DFT results

At the HSE06+D3 level, InSiS3 in P-31m ((0001) plane strained biaxially by +1%, remaining dimensions unchanged) shows a computed band gap of 2.23 eV.

At the rVV10 level, Rh3P3ICl5 in P31m shows a computed band gap of 1.13 eV.

According to r2SCAN, CsK4Cl5 in Immm (fixed CsRb4Cl5 cell) has a computed band gap of 5.24 eV.

At the HSE06 level, BaCd2C3N6 in C2/m shows a computed band gap of 3.58 eV.

At the vdW-DF-cx level, HfZn3 in P63/mmc shows a computed band gap of 0.00 eV.

At the B3LYP level, Ga2AlN3 in I-4m2 shows a computed band gap of 4.20 eV. Experimentally, Ga2AlN3 (alloy, P63mc) has a band gap of 4.09 eV (film, photoluminescence peak).

According to PBEsol, Sc2YGaN4 in R3m (on the lattice of Sc2InGaN4) has a computed band gap of 0.38 eV.

According to MS1, SrAg3Ga2 in P6/mmm has a computed band gap of 0.00 eV.

At the HSE06 level, Sr2OsGa in R3m shows a computed band gap of 0.00 eV.

According to DD-PBE0, β-C2H2O4 (P = 4 GPa) has a computed band gap of 6.89 eV.

At the HSE06 level, CaMnBrCl5 in P1 shows a computed band gap of 1.71 eV.

At the r2SCAN-L level, CeCoGe3 in I4mm shows a computed band gap of 0.00 eV. Experimentally, CeCoGe3 (I4mm) has a band gap of 0 eV (a metal, no gap).